Calculated properties

* MnAl<sub>5</sub> [P-62m]: r²SCAN calculated band gap 0.00 eV
* La5V2O12 [C2/m]: HSE calculated band gap 1.62 eV
* RbBaCoH<sub>6</sub> [F-43m]: r²SCAN calculated band gap 2.27 eV
* SrZnO<sub>2</sub> [Pnma]: r2SCANh calculated band gap 3.67 eV [experimental value: SrZnO2 (Pnma): band gap 3.95 eV (nanostructure, optical absorption edge)]
* La<sub>3</sub>AlO<sub>6</sub> [Cmc2<sub>1</sub>]: evGW0 calculated band gap 7.34 eV
* Li<sub>2</sub>MgSiS<sub>4</sub> [Pmn2<sub>1</sub>]: PBE0 calculated band gap 5.22 eV
* RbNa<sub>2</sub>AuO<sub>2</sub> [Pnnm]: HSE calculated band gap 3.47 eV
* P [C2/m]: GW (G₀W₀@r2SCAN) calculated band gap 4.27 eV [experimental value: P (black phosphorus): band gap 0.3 eV (layered)]
* half-Heusler MgAgSb: r²SCAN calculated band gap 0.65 eV [experimental value: MgAgSb (I-4c2): band gap 0.16 eV (estimate from experiment)]
* Ca2Nb2O7 [P21]: HSE calculated band gap 4.60 eV [experimental value: Ca2Nb2O7 (phase not stated): band gap 4.3 eV (powder)]
* Sc<sub>4</sub>Ga<sub>2</sub>O<sub>9</sub> [P2<sub>1</sub>/c]: HSE calculated band gap 5.50 eV
* Bi<sub>2</sub>Sb<sub>2</sub>S<sub>3</sub> [R-3m]: HSE06 with spin-orbit coupling calculated band gap 0.16 eV
* Cs<sub>4</sub>InI<sub>5</sub> [P4]: HSE calculated band gap 3.46 eV
* K<sub>2</sub>BaMnV<sub>2</sub>O<sub>8</sub> [P-3m1]: HSE calculated band gap 4.27 eV
* Ga2AlN3 [Imm2]: evGW0 calculated band gap 4.37 eV [experimental value: Ga2AlN3 (alloy, P63mc): band gap 4.09 eV (film, photoluminescence peak)]
* BiGaS<sub>3</sub> [P2<sub>1</sub>/m]: GW (G₀W₀@HSE06) calculated band gap 2.61 eV
* MgCdO<sub>2</sub> [R-3m]: HSE calculated band gap 2.93 eV
* Nd<sub>3</sub>RuO<sub>7</sub> [Amm2]: r²SCAN (remark: 4f levels left out) calculated band gap 1.25 eV
* B4COCl6 [R3m]: HSE calculated band gap 5.29 eV
* RbZnScTe<sub>3</sub> [Cmcm]: HSE calculated band gap 1.72 eV
* Na<sub>6</sub>MgCl<sub>8</sub> Suzuki phase: HSE calculated band gap 6.66 eV
* LaSb5O9 [Cm]: G0W0 with spin-orbit coupling calculated band gap 3.57 eV
* BiInS3 [P21/m]: HSE calculated band gap 1.71 eV [experimental value: BiInS3 (Pnma): band gap 1.3 eV (film, 500 nm, optical absorption)]
* In<sub>4</sub>SeS<sub>5</sub> [Pmmn]: r2SCANh calculated band gap 1.39 eV
* Pr<sub>3</sub>NiSi<sub>3</sub> [Imm2]: r²SCAN (remark: 4f levels left out) calculated band gap 0.00 eV
* Nb7Ru6B8 [P6/m]: r²SCAN calculated band gap 0.00 eV
* Ni<sub>4</sub>Ir [I4/m]: r²SCAN calculated band gap 0.00 eV
* Hf5AuSn3 [P63/mcm], no spin: r²SCAN calculated band gap 0.00 eV
* spinel HgAl<sub>2</sub>S<sub>4</sub>: HSE calculated band gap 2.37 eV
* o-Zr<sub>3</sub>N<sub>4</sub>: HSE calculated band gap 2.01 eV [experimental value: band gap 1.8 eV (optical absorption)]
* Sc<sub>2</sub>(SeO<sub>3</sub>)<sub>3</sub> [P6<sub>3</sub>/m]: HSE calculated band gap 5.71 eV
* Th<sub>3</sub>As<sub>4</sub> [I-43d]: HSE calculated band gap 0.61 eV [experimental value: band gap 0.43 eV (experimental value quoted from the Gmelin handbook)]